Calculated properties

We ran optB88-vdW on monoclinic Sn2Ge2TeS5 (#4) (remark: doubtful: it includes the strain energy of another functional's geometry) and found that its heat of formation is -0.43 eV per atom.
We ran DFT (PBE) on tetragonal Pt4SiGe (#141) (remark: doubtful: it includes the strain energy of another functional's geometry) and found that its heat of formation is -0.54 eV per atom.
When a sheet of monoclinic BiSbTe3 (#8) (1 layer) is calculated with PBE+D3(BJ), the heat of formation is -0.09 eV per atom.
We ran DFT (PBE) on orthorhombic Hf2SnZrSi4O16 (#71) and found that its heat of formation is -2.59 eV per atom.
We ran PBE+D3(BJ) on monoclinic GaIn3Te2Se2 (#8) and found that its heat of formation is -0.37 eV per atom.
When orthorhombic PtTiSi (#62) is calculated with optB88-vdW (remark: doubtful: it includes the strain energy of another functional's geometry), the heat of formation is -0.93 eV per atom.
When hexagonal NbSe2 (niobium diselenide) (#194) is calculated with MACE-MPA-0 (machine-learned potential) (remark: doubtful: it includes the strain energy of another functional's geometry), the heat of formation is -0.81 eV per atom.
When spinel Cr2CuSe4 is calculated with PET-OMat-S (machine-learned potential), the heat of formation is -0.48 eV per atom.
When B20 PtAl (P213) is calculated with r2SCAN meta-GGA (remark: doubtful: it includes the strain energy of another functional's geometry), the heat of formation is -1.12 eV per atom. When it is measured, the formation enthalpy is -47.95 kcal/mol (298 K).
When orthorhombic ZrGeO4 (zirconium germanate) (#31) is calculated with DFT (PBE) (remark: doubtful: it includes the strain energy of another functional's geometry), the heat of formation is -2.41 eV per atom.
When orthorhombic Al2Ga2In4SbAs7 (#38) is calculated with PBE+D3(BJ), the heat of formation is -0.24 eV per atom.
When orthorhombic BaNa2Si4 (#46) is calculated with BLYP (remark: doubtful: it includes the strain energy of another functional's geometry), the heat of formation is -0.19 eV per atom.
We ran MACE-MPA-0 (machine-learned potential) on Sn2GeSi5 (Pm) and found that its heat of formation is 0.09 eV per atom.
We ran MACE-MPA-0+D3(BJ) (machine-learned potential) on tetragonal Sn4CaSrBa2O12 (#139) and found that its heat of formation is -2.44 eV per atom.
We ran MACE-MPA-0 (machine-learned potential) on orthorhombic Sn2Sr3O7 (#63) and found that its heat of formation is -2.47 eV per atom.
When ferroelectric LiTaO3 (R3c) is calculated with DFT (PBEsol), the heat of formation is -2.79 eV per atom. As measured, it has a formation enthalpy of -1419.2 kJ/mol (hexagonal, 298 K).
When monoclinic TiHfGe2Si2 (#5) is calculated with DFT (PBE), the heat of formation is -0.44 eV per atom.
We ran DFT (PBE) on B2 NiAl (Pm-3m) and found that its heat of formation is -0.66 eV per atom. Measurements on it find a formation enthalpy of -118 kJ/mol (ordered).
When monoclinic Mo8VTaGe3Si3 (#5) is calculated with r2SCAN meta-GGA, the heat of formation is -0.30 eV per atom.
When rock-salt ScSb (Fm-3m) is calculated with RPBE (remark: doubtful: it includes the strain energy of another functional's geometry), the heat of formation is -0.91 eV per atom. In experiments on it, the formation enthalpy is -224 kJ/mol, or -1.161 eV/atom (298 K, direct synthesis calorimetry).
We ran DFT (PBE) on Sr2Zr2Ir4Ga (C2/m) and found that its heat of formation is -0.47 eV per atom.
When orthorhombic In2Sr4PN (#38) is calculated with PET-OMat-S (machine-learned potential), the heat of formation is -0.59 eV per atom.
We ran DFT-LDA on silver subfluoride (Ag2F) (P-3m1) (remark: doubtful: it includes the strain energy of another functional's geometry) and found that its heat of formation is -0.71 eV per atom. In the lab, it shows a formation enthalpy of -211 kJ/mol (298.15 K).
When monoclinic Ru2Ti4C3N3 (#6) is calculated with DFT (PBEsol), the heat of formation is -0.72 eV per atom.
We ran r2SCAN meta-GGA on orthorhombic NbTiSi4 (#22) and found that its heat of formation is -0.54 eV per atom.
We ran DFT (PBE) on orthorhombic Ni2MnScP2 (#26) (remark: doubtful: it includes the strain energy of another functional's geometry) and found that its heat of formation is -0.85 eV per atom.
We ran DFT-LDA on orthorhombic ZnMg3S3Te (#38) and found that its heat of formation is -1.13 eV per atom.
When a sheet of monoclinic WMoSe4 (#12) (1 layer) is calculated with PBE+D3(BJ), the heat of formation is -0.51 eV per atom.
We ran PET-OMat-S (machine-learned potential) on a sheet of monoclinic TaHfTe4 (#10) (1 layer) (remark: doubtful: it includes the strain energy of another functional's geometry) and found that its heat of formation is -0.57 eV per atom.
We ran DFT (PBEsol) on orthorhombic AgLiNa3Cl3Br2 (#44) and found that its heat of formation is -1.48 eV per atom.
We ran SevenNet-0 (machine-learned potential) on rhombohedral YAlO3 (yttrium orthoaluminate) (#167) and found that its heat of formation is -3.32 eV per atom. As measured, YAlO3 (perovskite, Pnma) has a formation enthalpy of -3.7589 eV/atom (298 K).
We ran MACE-MPA-0 (machine-learned potential) on cubic Sn3SiGe4 (#215) and found that its heat of formation is 0.06 eV per atom.